Computed values

With GGA-PBEsol, we obtain for rhombohedral AuAg4 in R-3m, no. 166 a ΔEf of -0.02 eV atom⁻¹.

With GGA-PBE, we obtain for trigonal ordered Mo0.5W0.5Sb in P-3m1, no. 164 a ΔEf of 0.45 eV atom⁻¹.

With GGA-PBE, we obtain for SnGeO4 in C2/m (remark: doubtful: it includes the strain energy of another functional's geometry) a ΔEf of -1.17 eV atom⁻¹.

Calculations on cubic NiFe2 in Fm-3m, no. 225 with GGA-PBEsol yield a ΔEf of 0.56 eV atom⁻¹.

Calculations on CsCl-type AlRu with PET-OMat-S (machine-learned potential) yield a ΔEf of -0.63 eV atom⁻¹. In experiments on it, the formation enthalpy is -120 kJ/mol.

Calculations on orthorhombic ordered Ti0.5Hf0.5O2 in Pmma, no. 51 with LDA (remark: doubtful: it includes the strain energy of another functional's geometry) yield a ΔEf of -3.33 eV atom⁻¹. When Ti0.5Hf0.5O2 (orthorhombic alpha-PbO2 type, disordered, Pbcn) is measured, the formation enthalpy is -3.513 eV/atom (powder, 298 K, oxide-melt solution calorimetry with tabulated oxide enthalpies).

Calculations on rhombohedral AlB2N3 in R32, no. 155 with PET-OMAD-S (machine-learned potential) yield a ΔEf of -0.88 eV atom⁻¹.

With AM05, we obtain for orthorhombic GeSb2SeTe3 in Imm2, no. 44 a ΔEf of -0.04 eV atom⁻¹.

Calculations on orthorhombic PtNi6CuAl8 in Pmmm, no. 47 with r²SCAN (remark: doubtful: it includes the strain energy of another functional's geometry) yield a ΔEf of -0.68 eV atom⁻¹.

With WC, we obtain for CoRu2O4 in Fd-3m (remark: doubtful: it includes the strain energy of another functional's geometry) a ΔEf of -0.79 eV atom⁻¹.

With PBE+D3, we obtain for orthorhombic Al2B2N3Sb in Pmm2, no. 25 a ΔEf of -0.16 eV atom⁻¹.

With GGA-PBE, we obtain for rhombohedral MgZrBi2 in R-3m, no. 166 a ΔEf of -0.14 eV atom⁻¹.

Calculations on orthorhombic ZnSi2O5 in Cmcm, no. 63 with SevenNet-l3i5 (machine-learned potential) yield a ΔEf of -2.20 eV atom⁻¹.

With GGA-PBEsol, we obtain for LaYSc2O6 in P3m1 a ΔEf of -3.48 eV atom⁻¹.

With LDA, we obtain for monoclinic ordered Sn0.5Si1.5GeC in Cm, no. 8 a ΔEf of 0.30 eV atom⁻¹.

With r²SCAN, we obtain for rhombohedral ordered Ga1.5In0.5O3 in R3, no. 146 a ΔEf of -1.99 eV atom⁻¹.

Calculations on trigonal CuInSn in P3m1, no. 156 with GGA-PBE yield a ΔEf of 0.10 eV atom⁻¹.

Calculations on orthorhombic ordered Mg0.5Zn0.5GeO3 in Pmc21, no. 26 with revPBE (remark: doubtful: it includes the strain energy of another functional's geometry) yield a ΔEf of -1.56 eV atom⁻¹.

Calculations on tetragonal NaAgO in I4/mmm, no. 139 with RPBE (remark: doubtful: it includes the strain energy of another functional's geometry) yield a ΔEf of -0.75 eV atom⁻¹.

With GGA-PBE, we obtain for orthorhombic HfZrVN3 in Imm2, no. 44 a ΔEf of -1.42 eV atom⁻¹.

Calculations on rhombohedral TlGaSeTe in R3m, no. 160 with optB88-vdW yield a ΔEf of -0.24 eV atom⁻¹.

With revPBE, we obtain for cubic CaTiO3 (remark: doubtful: it includes the strain energy of another functional's geometry) a ΔEf of -2.89 eV atom⁻¹. In the lab, CaTiO3 (perovskite, Pnma) shows a formation enthalpy of -1658.5 kJ/mol (298 K).

Calculations on monoclinic ordered Ga0.5Al0.5N in Cm, no. 8 with PET-MAD-S 1.6 (machine-learned potential) yield a ΔEf of -1.16 eV atom⁻¹.

With MACE-MPA-0 (machine-learned potential), we obtain for tetragonal PbAs2Ta2O9 in I4/mmm, no. 139 a ΔEf of -2.05 eV atom⁻¹.

Calculations on orthorhombic Tm3Mn4Ge4 in Immm, no. 71 with GGA-PBE yield a ΔEf of -0.46 eV atom⁻¹.

With r²SCAN, we obtain for hexagonal Na5LiTe6 in P-62m, no. 189 (remark: doubtful: it includes the strain energy of another functional's geometry) a ΔEf of -0.84 eV atom⁻¹.

With MACE-MPA-0 (machine-learned potential), we obtain for trigonal Bi2O3 in P-3m1, no. 164 a ΔEf of -1.34 eV atom⁻¹. As measured, Bi2O3 (P21/c) has a formation enthalpy of -138 kcal/mol (298 K).

Calculations on monoclinic Ni4In3Si3 in Pm, no. 6 with SevenNet-0 (machine-learned potential) (remark: doubtful: it relaxed to a cell whose proportions differ from the given one's by over 8%) yield a ΔEf of -0.28 eV atom⁻¹.

With GGA-PBE, we obtain for Hg4SSeTe2 in P3m1 a ΔEf of -0.13 eV atom⁻¹.

Calculations on Pt2Si3 in P63/mmc with r2SCAN+SOC (remark: doubtful: it includes the strain energy of another functional's geometry) yield a ΔEf of -0.52 eV atom⁻¹.

With PET-OMat-S (machine-learned potential), we obtain for CrNbN2 in Imma a ΔEf of -0.67 eV atom⁻¹.

With GGA-PBE, we obtain for orthorhombic NbRh in Pmma, no. 51 (remark: doubtful: it includes the strain energy of another functional's geometry) a ΔEf of -0.40 eV atom⁻¹.